Computed values

crystal & space group & system & functional & remark & atomic volume [Å^3/atom] & experimental value \\
\hline
ordered GaP$_{0.5}$As$_{0.25}$Sb$_{0.25}$ & I-4 & - & PET-OMAD-S (machine-learned potential) & - & 22.6 & - \\
ordered In$_{0.4}$Al$_{0.6}$P$_{0.2}$As$_{0.8}$ & I-4m2 & at 2 GPa & DFT (r2SCAN) & - & 23.8 & - \\
Cu$_{2}$CdSiTe$_{2}$S$_{2}$ & Fmm2 & - & MACE-MPA-0+D3(BJ) (machine-learned potential) & - & 23.0 & - \\
Ta$_{6}$Ag$_{3}$Au & Amm2 & - & DFT (PBEsol) & - & 17.2 & - \\
Y$_{3}$Cd$_{2}$Ag & P4/mmm & - & PET-MAD-S 1.6 (machine-learned potential) & - & 25.3 & - \\
MgTaN2 & R-3m & - & PET-MAD-S 1.6 (machine-learned potential) & - & 10.4 & - \\
2H-tungsten disulphide & - & ε_[1-100] = -4.5%, uniaxial & r2SCAN+D3(BJ) & - & 17.5 & unstrained WS2 (P63/mmc): volume = 17.68 Å³/atom (diffraction) \\
CsNa$_{2}$F$_{3}$ & Immm & - & DFT (r2SCAN) & - & 17.3 & - \\
AgZn$_{2}$GaS$_{4}$ & I-42m & - & DFT (r2SCAN) & - & 20.5 & - \\
As2Se3 & P-3m1 & at 1 GPa & r2SCAN+D3(BJ) & - & 22.7 & As2Se3 (P21/c) at ambient pressure: volume = 25.62 Å³/atom (diffraction) \\
Zn2SnSiO6 & R3 & +1.2% biaxial strain in the (11-20) plane & CHGNet 0.3.0+D3(BJ) (machine-learned potential) & - & 10.2 & - \\
Rh$_{2}$In$_{3}$ & P-3m1 & - & rMS-RPBEl & - & 19.3 & - \\
Be$_{2}$CdZn$_{2}$S$_{5}$ & R3m & (11-20) biaxial strain, ε = +1% & MACE-MPA-0 (machine-learned potential) & - & 19.1 & - \\
NbTi2Mo5 & I4/mmm & - & r2SCAN+SOC & - & 15.9 & - \\
Ba2Lu2O5 & P4/mmm & -3% biaxial strain in the (001) plane & DFT (PBEsol) & - & 16.3 & - \\
orthorhombic barium indate & - & ε_[100] = -1.2%, uniaxial & DFT (r2SCAN) & - & 17.0 & unstrained Ba2In2O5 (Ima2): volume = 16.97 Å³/atom (diffraction) \\
Mo$_{2}$Cu & I4/mmm & - & DFT (PBEsol) & - & 14.3 & - \\
L12 TiCo$_{3}$ & Pm-3m & (001) biaxial strain, ε = -0.75% & DFT (r2SCAN) & doubtful & 11.5 & unstrained TiCo3 (Pm-3m): volume = 11.80 Å³/atom (diffraction) \\
Cu$_{2}$FeBr$_{4}$ & I-42m & - & r2SCAN+rVV10 & - & 24.7 & - \\
Co$_{2}$Ge$_{2}$Si & P-3m1 & - & DFT-LDA & - & 12.5 & - \\
Rb$_{2}$YScSe$_{3}$S & Pm & - & hybrid DFT (HSE06) & - & 28.3 & - \\
Ti3SnC & Pm-3m & - & DFT (r2SCAN) & - & 15.1 & - \\
KAsF$_{4}$ & C2 & (001) biaxial strain, ε = -0.75% & DFT (PBEsol) & - & 17.2 & - \\
Ru$_{2}$Pt & I4/mmm & - & vdW-DF-C09 & - & 14.1 & - \\
WCu2Ni & I4/mmm & - & SevenNet-0 (machine-learned potential) & - & 12.6 & - \\
YInSc2Te2 & P4mm & -0.8% biaxial strain in the (001) plane & hybrid DFT (HSE06) & - & 26.3 & - \\
CuCoPd$_{2}$As$_{2}$ & P-4m2 & - & DFT (r2SCAN) & - & 14.4 & - \\
Ag$_{2}$Cu$_{3}$Al$_{2}$ & C2/m & - & BEEF-vdW & - & 14.8 & - \\
ordered Ge$_{0.75}$Si$_{0.25}$ & P-4m2 & - & PET-MAD-S 1.6+D3(BJ) (machine-learned potential) & - & 21.8 & - \\
Cu$_{3}$VSSe$_{3}$ & R3m & - & r2SCAN+rVV10 & - & 20.6 & - \\
ScAgZnAl & F-43m & - & rSCAN & - & 16.9 & - \\
ordered GaP$_{0.5}$As$_{0.375}$Sb$_{0.125}$ & P3m1 & - & PET-MAD-S 1.6+D3(BJ) (machine-learned potential) & - & 21.8 & - \\